{"compound": "Ca2O3Zn", "space_group": "Immm", "system": "at the lattice parameters of Sr2ZnO3", "method": "r²SCAN0", "calculated smallest valence-to-conduction band gap at the same k-point [eV]": 4.035}
{"compound": "BCa3N3", "space_group": "P4/mmm", "method": "HSE06", "calculated smallest valence-to-conduction band gap at the same k-point [eV]": 1.401}
{"compound": "indium sulphide (In2S3)", "space_group": "Imm2", "system": "+2% strain along the [100] axis, no transverse cell relaxation", "measured": "unstrained In2S3 (β, I41/amd): smallest direct gap = 2.03 eV (300 K, optical)", "method": "PBEsol+D3(BJ)", "calculated smallest valence-to-conduction band gap at the same k-point [eV]": 0.740}
{"compound": "Al2InN3", "space_group": "I-4m2", "system": "-0.5% biaxial strain parallel to (001)", "method": "PBEsol", "calculated smallest valence-to-conduction band gap at the same k-point [eV]": 1.707}
{"compound": "Hf2N2Te", "space_group": "Immm", "method": "HSE03", "calculated smallest valence-to-conduction band gap at the same k-point [eV]": 1.389}
{"compound": "AgF8LaSr2", "space_group": "I4/mmm", "method": "LDA", "calculated smallest valence-to-conduction band gap at the same k-point [eV]": 3.231}
{"compound": "InGa3P3Sb", "space_group": "R3m", "system": "-0.5% biaxial strain in the (0001) plane", "method": "r²SCANh", "calculated smallest valence-to-conduction band gap at the same k-point [eV]": 0.506}
{"compound": "Bi2BrLaO4", "space_group": "P4/mmm", "system": "uniaxial strain ∥ [100]: -1.6%", "method": "WC", "calculated smallest valence-to-conduction band gap at the same k-point [eV]": 1.289}
{"compound": "AsGa2O8Ta", "space_group": "Cmmm", "system": "-1.2% biaxial strain parallel to (010)", "method": "DSH+SOC", "calculated smallest valence-to-conduction band gap at the same k-point [eV]": 4.399}
{"compound": "BiIn2SbTe6", "space_group": "Pm", "method": "rev-vdW-DF2", "remark": "doubtful: the gap is so narrow that the bands may be crossed or inverted", "calculated smallest valence-to-conduction band gap at the same k-point [eV]": 0.222}
{"compound": "AlBGa4N6", "space_group": "R3", "method": "HSE06", "calculated smallest valence-to-conduction band gap at the same k-point [eV]": 4.103}
{"compound": "scandium oxysulphide (Sc2O2S)", "space_group": "P-3m1", "system": "uniaxial strain ∥ [0001]: -1.5%", "method": "DSH", "calculated smallest valence-to-conduction band gap at the same k-point [eV]": 4.422}
{"compound": "BNbO4", "space_group": "F-43m", "system": "+2% biaxial strain in the (001) plane, other dimensions held", "method": "HSEsol", "calculated smallest valence-to-conduction band gap at the same k-point [eV]": 6.017}
{"compound": "zincblende gallium(III) antimonide", "system": "+1.5% biaxial strain parallel to (110)", "measured": "unstrained GaSb (zinc blende, F-43m): band gap = 0.81 eV (0 K, temperature-dependent photoluminescence)", "method": "HSE06", "calculated smallest valence-to-conduction band gap at the same k-point [eV]": 0.497, "strain energy per atom [meV/atom]": 4.855, "mean in-plane stress (negative in compression) [GPa]": 1.765}
{"compound": "AsGaIn3P3", "space_group": "Cm", "system": "biaxially strained by +2.4% in the (001) plane, cell otherwise fixed", "method": "r²SCAN", "calculated smallest valence-to-conduction band gap at the same k-point [eV]": 0.480}
{"compound": "selenium(IV) oxide (SeO2)", "space_group": "Aea2", "method": "HSE06+D3(BJ)", "calculated smallest valence-to-conduction band gap at the same k-point [eV]": 3.581}
{"compound": "Al3BP3N", "space_group": "Pmm2", "method": "HSE03+SOC", "calculated smallest valence-to-conduction band gap at the same k-point [eV]": 1.017, "directionally averaged hole effective mass (harmonic mean) [mₑ]": 0.524}
{"compound": "Al2As2Cs2S", "space_group": "C2/m", "method": "mBJ", "calculated smallest valence-to-conduction band gap at the same k-point [eV]": 2.434}
{"compound": "BeGeOs", "space_group": "I4mm", "method": "LDA", "calculated smallest valence-to-conduction band gap at the same k-point [eV]": 1.277}
{"compound": "Mg2O3Zn", "space_group": "P-3m1", "system": "at the lattice parameters of Mg2CdO3", "method": "optB88-vdW", "calculated smallest valence-to-conduction band gap at the same k-point [eV]": 2.332}
{"compound": "Ge5Si", "space_group": "P21", "method": "HSE12s+SOC", "calculated smallest valence-to-conduction band gap at the same k-point [eV]": 1.071}
{"compound": "scandium monosilicate (Sc2SiO5)", "space_group": "I41/amd", "method": "evGW@r²SCAN", "calculated smallest valence-to-conduction band gap at the same k-point [eV]": 6.624}
{"compound": "silver lanthanum double molybdate (LaAgMo2O8)", "space_group": "I-4", "system": "at 20 GPa", "method": "HSE06", "calculated smallest valence-to-conduction band gap at the same k-point [eV]": 3.181}
{"compound": "YInSe2", "space_group": "R-3m", "method": "SCAN", "calculated smallest valence-to-conduction band gap at the same k-point [eV]": 1.990}